## monoclinic Ag₂CdS₄Sn (Pm, no. 6), +3% uniaxial strain along [100]
PET-OMat-S (machine-learned potential) results
lowest zone-center optical phonon frequency (negative if imaginary): 26.75 cm^-1

## tetragonal CdLi₂SnTe₄ (I4̄2m, no. 121)
PBEsol results
remark: doubtful
electron effective mass: 0.13 m_0

## trigonal LiScSe₂ (P3̄m1, no. 164)
PET-OMAD-S (machine-learned potential) results
c44: 23.76 GPa
VRH Poisson's ratio: 0.215
polycrystalline P-wave velocity: 4.348 km s⁻¹
transverse elastic wave velocity in the polycrystal: 2.619 km s⁻¹
Debye temperature derived from elastic moduli: 318.1 K

## cubic AlCuIr₂ (Fm3̄m, no. 225)
HSE06 results
mean atomic volume: 13.1 Å³/atom

## tetragonal AuSc (P4/nmm, no. 129)
PBEsol results
mean atomic volume: 19.7 Å³/atom
observed: AuSc (Pm-3m): volume 19.14 Å³/atom (diffraction)

## zinc-blende BP (F4̄3m, no. 216), -3.6% biaxial strain in the (111) plane, other dimensions held
PBEsol results
E(ε) − E(0): 49.05 meV per atom
average in-plane stress (σ_xx + σ_yy)/2 (tensile > 0): -19.59 GPa

## orthorhombic MgSe₂TeZn₂ (Cmc2₁, no. 36)
HSE06 results
calculated minimum direct band gap: 2.056 eV

## hexagonal CuTa (P6̄m2, no. 187)
HSE06 results
Debye temperature derived from elastic moduli: 280.7 K

## rhombohedral AgCaClSe (R3̄m, no. 166), +3% biaxial strain in the (0001) plane
MACE-MPA-0+D3(BJ) (machine-learned potential) results
lowest zone-center optical phonon frequency (negative if imaginary): 44.56 cm^-1

## B33 NiTi (Cmcm), -1.5% biaxial strain in the (001) plane
r2SCAN+rVV10 results
electronic density of states near the Fermi level (within about 0.2 eV): 0.491 states/eV per atom
mean Fermi speed: 2.528 10⁵ m/s
E(ε) − E(0): 3.716 meV per atom
average in-plane stress (σ_xx + σ_yy)/2 (tensile > 0): -3.250 GPa

## L12 Fe₃Ge, +1.6% biaxial strain in the (001) plane
BLYP results
net magnetic moment μ: 1.63 μ_B/atom
observed: unstrained Fe3Ge (cubic, Pm-3m): saturation moment per atom 1.65 μB

## tetragonal AlGaN₄Sc₂ (P4/mmm, no. 123)
WC results
calculated band gap: 0.35 eV

## Nb2Pd (P4/nmm)
HSEsol results
lowest zone-center optical phonon frequency (negative if imaginary): 64.99 cm^-1

## orthorhombic Ag₂PbTe₃ (Imm2, no. 44)
LDA results
mean atomic volume: 32.6 Å³/atom

## rhombohedral CuScSeTe (R3̄m, no. 166)
evGW@r2SCAN results
calculated minimum direct band gap: 2.612 eV

## orthorhombic NiSiV (Imma, no. 74), on the lattice of NbNiSi
HISS results
calculated band gap: 0.00 eV

## PbGeTeO6 (P312)
HSE06+BSE results
binding energy of the lowest Q = 0 exciton: 0.346 eV
energy of the lowest optically active exciton: 3.461 eV
n(589 nm) with excitonic effects: 2.130

## CaLaS2F (P4/nmm)
r2SCAN+SOC results
remark: doubtful
harmonic mean of the directional hole effective masses: 1.398 m_0

## monoclinic SSb₂SeTe (P2/m, no. 10)
r2SCAN+D3(BJ) results
volumetric mass density: 5.709 g cm⁻³
mean NN distance: 2.825 Å
a-axis length: 7.027 Å
lattice parameter b: 4.067 Å
unit cell dimension c: 10.04 Å
β angle of the conventional unit cell: 102.2 °

## B2 RuV (Pm3̄m, no. 221), +4.5% uniaxial strain along [111]
HISS results
calculated band gap: 0.00 eV
observed: unstrained RuV (CsCl type, Pm-3m): band gap 0 eV (a metal, no gap)

## cubic AuCuSn (F4̄3m, no. 216)
HSE06 results
electronic density of states near the Fermi level (within about 0.2 eV): 0.319 states/eV per atom
mean Fermi speed: 13.07 10⁵ m/s
Voigt–Reuss–Hill shear modulus: 3.05 GPa
E_VRH: 9.06 GPa
c11: 91.18 GPa
c12: 90.21 GPa

## Ba2LaZrO6 (C2/m), at 12 GPa
SCAN+rVV10 results
electronic density of states near the Fermi level (within about 0.2 eV): 0.745 states/eV per atom

## Sc3Zn2Al (P-3m1)
HSE06 results
bulk modulus B_0: 79 GPa

## tetragonal Co₂Ge₂Y (I4/mmm, no. 139)
PBEsol results
electronic density of states near the Fermi level (within about 0.2 eV): 0.646 states/eV per atom

## cubic Ru₄VZr₃ (Im3̄m, no. 229)
r2SCAN results
electronic density of states near the Fermi level (within about 0.4 eV): 0.513 states/eV per atom
spin polarization ratio near the Fermi energy: 53.94 %
highest phonon frequency at q = 0 for the cell used in the calculation: 248.2 cm^-1
largest on-site spin moment: 1.628 Bohr magnetons
ΔE_mix vs. Pm3̄m VRu and Pm3̄m ZrRu: 63.21 meV per atom

## tetragonal CGaLa₂Ni (P4/mmm, no. 123)
PBEsol results
remark: without LO-TO splitting
highest phonon wavenumber at q = 0 (without LO–TO splitting): 812 cm^-1

## trigonal Ba₂O₉Sn₂SrTi (P3̄m1, no. 164)
r2SCAN results
remark: doubtful: the cell and its end members may not have kept one structure
ΔE_mix vs. P3̄m1 Ba₃TiSn₂O₉ and P3̄m1 Sr₃TiSn₂O₉: 3.409 meV per atom

## diamond-cubic Ge (Fd3̄m, no. 227), at 2 GPa
r2SCAN+D3(BJ) results
calculated minimum direct band gap: 0.728 eV

## orthorhombic GeN₂Si (Pmn2₁, no. 31)
PBEsol results
relative permittivity ε_r (electronic contribution, averaged over directions): 5.789
static refractive index n(0) averaged over directions: 2.406

## cubic CuGaIrPd (F4̄3m, no. 216), at 5 GPa
HSE06 results
mean atomic volume: 13.2 Å³/atom

## tetragonal Cu₂GeMgSe₄ (I4̄, no. 82)
B1WC results
calculated band gap: 1.33 eV

## NbB3 (R-3m)
vdW-DF3-opt2 results
calculated band gap: 0.00 eV